Computed values

When MnAu5Ga [Cmcm] is calculated with r2SCAN, the V/N is 18 Å^3/atom. We ran r2SCAN on Cu10Al3 [P63/m] and found that its V/N is 12 Å^3/atom. When Ni4Zn3Ge [#139] is calculated with r2SCAN, the V/N is 12 Å^3/atom. We ran r²SCAN+rVV10 on C10H24CdCl2N4S2 [P-1] and found that its V/N is 10 Å^3/atom. Experiment gives C10H24CdCl2N4S2 (P-1) a volume of 10.81 Å³/atom (293 K, diffraction). We ran r2SCAN on Sc3AsOS [#11] and found that its V/N is 18 Å^3/atom. We ran r²SCAN+rVV10 on Eu8(CN)(CN2)3I9 [#156] and found that its V/N is 26 Å^3/atom. When Eu8(CN)(CN2)3I9 (P3m1) is measured, the volume is 27.12 Å³/atom (293 K, diffraction). When Sc2FeRu3 [#166] is calculated with r2SCAN, the V/N is 16 Å^3/atom. We ran r2SCAN on Sc3Rh3Ga8 [#71] and found that its V/N is 17 Å^3/atom. When Ba2CuF6 [C2/m] is calculated with r²SCAN+U, the V/N is 15 Å^3/atom. As measured, Ba2CuF6 (Cmce) has a volume of 15.09 Å³/atom (diffraction). We ran r²SCAN+rVV10 on PtUSe4 [P2/m] and found that its V/N is 25 Å^3/atom. We ran r²SCAN+rVV10 on Na2PmAcTe4 [#10] and found that its V/N is 34 Å^3/atom. When PdRh5Te8 [#216] is calculated with r2SCAN, the V/N is 24 Å^3/atom. When La3PuS4 [#12] is calculated with r2SCAN, the V/N is 25 Å^3/atom. We ran r²SCAN+U+rVV10 on CsFe2PdCl8 [C2/m] and found that its V/N is 28 Å^3/atom. We ran r2SCAN on NbMnNi14 [#123] and found that its V/N is 11 Å^3/atom. When Cs2MnBr4 (cesium tetrabromomanganate(II)) [#62] is calculated with r²SCAN+U+rVV10, the V/N is 38 Å^3/atom. Experiment gives it a volume of 38.27 Å³/atom (diffraction).